Calculated properties

## Mo4PdSi5 (space group P4/mmm)
r2SCAN meta-GGA results
crystallographic density Dx: 7.524 g cm⁻³
mean NN distance: 2.602 Å
lattice parameter a: 3.089 Å
unit cell dimension c: 14.59 Å
average Mo-site bond length (8 nearest neighbors): 2.608 Å

## NaTaO3 (space group R3c)
r2SCAN meta-GGA results
crystallographic density Dx: 7.070 g cm⁻³
mean NN distance: 2.027 Å
lattice parameter a: 5.486 Å
unit cell dimension c: 13.62 Å
average Na-site bond length (6 nearest neighbors): 2.507 Å
expt.: NaTaO3 (perovskite type, Pnma): density 7.119 g/cm³ (X-ray cell volume)

## Ba3Zn2Sb4 (space group C2/m)
r2SCAN meta-GGA results
crystallographic density Dx: 5.629 g cm⁻³
mean NN distance: 3.014 Å
lattice parameter a: 17.93 Å
lattice parameter b: 4.778 Å
unit cell dimension c: 7.719 Å
conventional-cell β: 113.3 °

## Ti6HfTa2In3 (space group Cmmm)
DFT (PBEsol) results
crystallographic density Dx: 8.960 g cm⁻³
mean NN distance: 2.815 Å
lattice parameter a: 4.731 Å
lattice parameter b: 14.17 Å
unit cell dimension c: 6.482 Å
average Ta-site bond length (8 nearest neighbors): 2.793 Å

## TiNb2 (space group Fd-3m)
r2SCAN meta-GGA results
crystallographic density Dx: 6.937 g cm⁻³
mean NN distance: 2.860 Å
lattice parameter a: 7.649 Å
average Nb-site bond length (6 nearest neighbors): 2.704 Å

## BaCaS2O8 (space group R-3)
r2SCAN meta-GGA results
crystallographic density Dx: 3.675 g cm⁻³
mean NN distance: 1.676 Å
lattice parameter a: 5.053 Å
unit cell dimension c: 22.65 Å
average Ca-site bond length (6 nearest neighbors): 2.361 Å

## CsZnTlF4 (space group I4mm)
r2SCAN meta-GGA results
crystallographic density Dx: 6.227 g cm⁻³
mean NN distance: 2.260 Å
lattice parameter a: 4.179 Å
unit cell dimension c: 14.62 Å
average Zn-site bond length (6 nearest neighbors): 2.048 Å

## ErNbSi (space group P4/nmm)
DFT (PBEsol) results
crystallographic density Dx: 7.887 g cm⁻³
mean NN distance: 2.781 Å
lattice parameter a: 3.979 Å
unit cell dimension c: 7.667 Å
average Er-site bond length (13 nearest neighbors): 3.295 Å

## Ag2HgSiSTe3 (space group Cm)
r2SCAN meta-GGA results
crystallographic density Dx: 6.069 g cm⁻³
mean NN distance: 2.461 Å
lattice parameter a: 9.057 Å
lattice parameter b: 8.686 Å
unit cell dimension c: 7.409 Å
conventional-cell β: 126.2 °

## InGa2Al2Sb5 (space group I-4m2)
HSE06 hybrid DFT results
crystallographic density Dx: 5.028 g cm⁻³
mean NN distance: 2.686 Å
lattice parameter a: 4.414 Å
unit cell dimension c: 31.09 Å
average Sb-site bond length (4 nearest neighbors): 2.700 Å

## ordered In0.75Ga0.25As (space group Pmm2)
HSE06 hybrid DFT results
crystallographic density Dx: 5.485 g cm⁻³
mean NN distance: 2.556 Å
lattice parameter a: 4.239 Å
lattice parameter b: 8.490 Å
unit cell dimension c: 6.006 Å
average distance between As and its 4 nearest neighbours: 2.600 Å

## TiNH (space group F-43m)
r2SCAN meta-GGA results
crystallographic density Dx: 4.119 g cm⁻³
mean NN distance: 2.019 Å
lattice parameter a: 4.663 Å
average Ti-site bond length (8 nearest neighbors): 2.019 Å

## WCo2B4 (space group Immm)
r2SCAN meta-GGA results
crystallographic density Dx: 10.07 g cm⁻³
mean NN distance: 1.926 Å
lattice parameter a: 3.011 Å
lattice parameter b: 3.056 Å
unit cell dimension c: 12.36 Å
average W-site bond length (12 nearest neighbors): 2.365 Å

## SrCa2Zn (space group P4/mmm)
r2SCAN meta-GGA results
crystallographic density Dx: 2.685 g cm⁻³
mean NN distance: 3.356 Å
lattice parameter a: 3.806 Å
unit cell dimension c: 9.956 Å
average Zn-site bond length (8 nearest neighbors): 3.205 Å

## BaCdSnO4 (space group Pmc21)
r2SCAN meta-GGA results
crystallographic density Dx: 6.665 g cm⁻³
mean NN distance: 2.194 Å
lattice parameter a: 3.329 Å
lattice parameter b: 6.576 Å
unit cell dimension c: 9.841 Å
average distance between Ba and its 7 nearest neighbours: 2.710 Å

## ScKTe2 (space group P-421m)
HSE06 hybrid DFT results
crystallographic density Dx: 4.052 g cm⁻³
mean NN distance: 2.946 Å
lattice parameter a: 8.275 Å
unit cell dimension c: 4.061 Å
average K-site bond length (4 nearest neighbors): 3.322 Å

## Zr2CuSb3 (space group P-4m2)
r2SCAN meta-GGA results
crystallographic density Dx: 7.628 g cm⁻³
mean NN distance: 2.889 Å
lattice parameter a: 3.926 Å
unit cell dimension c: 8.632 Å
average Cu-site bond length (8 nearest neighbors): 2.890 Å
expt.: a = 3.94 Å (powder X-ray diffraction)

## ordered Cd0.75Hg0.25Te (space group P-43m)
r2SCAN meta-GGA results
crystallographic density Dx: 6.162 g cm⁻³
mean NN distance: 2.840 Å
lattice parameter a: 6.561 Å
average distance between Cd and its 4 nearest neighbours: 2.838 Å
average distance between Hg and its 4 nearest neighbours: 2.849 Å

## HgMg2SSe2 (space group P3m1)
r2SCAN meta-GGA results
crystallographic density Dx: 4.657 g cm⁻³
mean NN distance: 2.536 Å
lattice parameter a: 4.199 Å
unit cell dimension c: 10.25 Å
average Mg-site bond length (4 nearest neighbors): 2.535 Å

## TiAu3In2 (space group P4/mmm)
DFT (PBEsol) results
crystallographic density Dx: 12.99 g cm⁻³
mean NN distance: 2.866 Å
lattice parameter a: 3.183 Å
unit cell dimension c: 10.96 Å
mean distance between the Au site and its first-shell neighbors: 3.010 Å

## AgMg4Zn (space group Cmmm)
r2SCAN meta-GGA results
crystallographic density Dx: 3.874 g cm⁻³
mean NN distance: 2.830 Å
lattice parameter b: 10.89 Å
unit cell dimension c: 4.615 Å
average distance between Zn and its 12 nearest neighbours: 2.975 Å
average distance between Mg and its 12 nearest neighbours: 3.086 Å

## Cd3Nb2O8 (space group C2/m)
r2SCAN meta-GGA results
crystallographic density Dx: 5.806 g cm⁻³
mean NN distance: 1.957 Å
lattice parameter a: 10.82 Å
lattice parameter b: 6.564 Å
unit cell dimension c: 5.618 Å
conventional-cell β: 111.1 °

## Zn2YSnN (space group P4/mmm)
DFT (PBEsol) results
crystallographic density Dx: 6.844 g cm⁻³
mean NN distance: 2.361 Å
lattice parameter a: 4.302 Å
unit cell dimension c: 4.619 Å
average Zn-site bond length (2 nearest neighbors): 2.151 Å

## YGe2TaO8 (space group I-4)
r2SCAN meta-GGA results
crystallographic density Dx: 7.106 g cm⁻³
mean NN distance: 1.834 Å
lattice parameter a: 4.868 Å
unit cell dimension c: 10.71 Å
average Y-site bond length (8 nearest neighbors): 2.310 Å

## Cu5Al3 (space group Cmmm)
DFT (PBEsol) results
crystallographic density Dx: 6.670 g cm⁻³
mean NN distance: 2.519 Å
lattice parameter a: 5.671 Å
lattice parameter b: 11.19 Å
unit cell dimension c: 3.130 Å
mean distance between the Cu site and its first-shell neighbors: 2.671 Å

## cubic perovskite CsYbCl3 (space group Pm-3m), +2.4% uniaxial strain along [110]
DFT (PBEsol) results
crystallographic density Dx: 4.577 g cm⁻³
mean transverse strain ε_trans: -0.715 %

## Ti2CoIn (space group F-43m)
r2SCAN meta-GGA results
remark: doubtful
crystallographic density Dx: 7.003 g cm⁻³
mean NN distance: 2.748 Å
lattice parameter a: 6.346 Å
average In-site bond length (8 nearest neighbors): 2.748 Å

## Cs2KLa3Te6 (space group C2/m)
r2SCAN meta-GGA results
crystallographic density Dx: 4.822 g cm⁻³
mean NN distance: 3.379 Å
lattice parameter a: 8.242 Å
lattice parameter b: 14.27 Å
unit cell dimension c: 9.131 Å
conventional-cell β: 107.5 °

## SrSe (space group P63/mmc)
r2SCAN meta-GGA results
crystallographic density Dx: 4.418 g cm⁻³
mean NN distance: 3.155 Å
lattice parameter a: 4.355 Å
unit cell dimension c: 7.623 Å
average Sr-site bond length (6 nearest neighbors): 3.155 Å
expt.: SrSe (phase not stated): density 4.54 g/cm³ (cubic)

## Na2CrOCl5 (space group Cm)
HSE06 hybrid DFT results
crystallographic density Dx: 2.041 g cm⁻³
mean NN distance: 2.239 Å
lattice parameter a: 6.694 Å
lattice parameter b: 11.81 Å
unit cell dimension c: 6.536 Å
conventional-cell β: 113.5 °

## TiTaSi (space group P4/nmm)
r2SCAN meta-GGA results
crystallographic density Dx: 8.609 g cm⁻³
mean NN distance: 2.604 Å
lattice parameter a: 3.739 Å
unit cell dimension c: 7.090 Å
average Ti-site bond length (5 nearest neighbors): 2.685 Å

## CrCoNi2 (space group P4/mmm)
r2SCAN meta-GGA results
crystallographic density Dx: 8.687 g cm⁻³
mean NN distance: 2.469 Å
lattice parameter a: 3.492 Å
unit cell dimension c: 3.579 Å
average Ni-site bond length (12 nearest neighbors): 2.490 Å